First-principles data

crystal; space group; method; remark; result; lab value
F3MgMn; Pm-3m; r2SCAN+U; -; "highest magnetic moment on any atom 5.10 μ_B; μ_0M_s 0.00 T; E(lowest non-FM order) − E(FM) -128 meV per magnetic atom"; -
BeFe3Ge2Ti3; P-62m; r2SCAN; -; "highest magnetic moment on any atom 2.24 μ_B; μ_0M_s 0.00 T; abs(P(E_F)) 0.0 %; E(lowest non-FM order) − E(FM) -5.8 meV per magnetic atom"; -
K5Mn3F12; P4/m; r2SCAN+U; -; "highest magnetic moment on any atom 4.21 μ_B; μ_0M_s 0.15 T; E(lowest non-FM order) − E(FM) -26 meV per magnetic atom"; -
CoGa2; P4/mmm; r2SCAN; the magnetic order is undecided; "highest magnetic moment on any atom 0.38 μ_B; μ_0M_s 0.00 T; abs(P(E_F)) 0.0 %; E(lowest non-FM order) − E(FM) -1 meV per magnetic atom"; -
LaPd3Si2; Imma; r2SCAN; -; "highest magnetic moment on any atom 0.10 μ_B; μ_0M_s 0.03 T; abs(P(E_F)) 0.0 %; E(lowest non-FM order) − E(FM) 10 meV per magnetic atom"; -
Co4Fe13Ti3; I4/mcm; r2SCAN; -; "highest magnetic moment on any atom 3.00 μ_B; μ_0M_s 1.84 T; abs(P(E_F)) 31 %; E(lowest non-FM order) − E(FM) 49 meV per magnetic atom"; -
FeLi2O3; Immm; r2SCAN+U; -; "highest magnetic moment on any atom 3.35 μ_B; μ_0M_s 0.00 T; abs(P(E_F)) 0.0 %; E(lowest non-FM order) − E(FM) -14 meV per magnetic atom"; -
GdBiO2Br2; P4mm; r2SCAN+rVV10; -; "highest magnetic moment on any atom 6.86 μ_B; μ_0M_s 0.00 T; E(lowest non-FM order) − E(FM) -1 meV per magnetic atom"; -
quadruple perovskite Cu3Fe4LaO12; -; PBE+U; -; "highest magnetic moment on any atom 3.80 μ_B; μ_0M_s 0.00 T; E(lowest non-FM order) − E(FM) -185 meV per magnetic atom"; ordered moment = 4 μB (for Fe, 50 K, neutron powder diffraction)
Co3Nb; P63/mmc; r2SCAN; -; "highest magnetic moment on any atom 1.22 μ_B; μ_0M_s 0.00 T; abs(P(E_F)) 0.0 %; E(lowest non-FM order) − E(FM) -6 meV per magnetic atom"; Co3Nb (C15, Fd-3m): saturation moment per atom = 0.128 μB
Cr2LiO4; C2/c; r2SCAN+U; -; "highest magnetic moment on any atom 2.34 μ_B; μ_0M_s 0.00 T; E(lowest non-FM order) − E(FM) -6.5 meV per magnetic atom"; -
Ni2O6U; P312; r2SCAN+rVV10; -; "highest magnetic moment on any atom 1.38 μ_B; μ_0M_s 0.25 T; E(lowest non-FM order) − E(FM) 20 meV per magnetic atom"; -
Sr2CoIrO6; P-1; r2SCAN+U; -; "highest magnetic moment on any atom 2.70 μ_B; μ_0M_s 0.37 T; abs(P(E_F)) 100 %; E(lowest non-FM order) − E(FM) 14 meV per magnetic atom"; -
GeK4O20V7; Pc; r2SCAN+U; the magnetic order is undecided; "highest magnetic moment on any atom 0.79 μ_B; μ_0M_s 0.05 T; E(lowest non-FM order) − E(FM) 0.0 meV per magnetic atom"; -
Cl4Cs2F2V; C2/m; r2SCAN+rVV10; -; "highest magnetic moment on any atom 0.73 μ_B; μ_0M_s 0.00 T; E(lowest non-FM order) − E(FM) -1 meV per magnetic atom"; -
Hf6N7U2; Fm-3m; r2SCAN; -; "highest magnetic moment on any atom 0.60 μ_B; μ_0M_s 0.00 T; abs(P(E_F)) 0.0 %; E(lowest non-FM order) − E(FM) -11 meV per magnetic atom"; -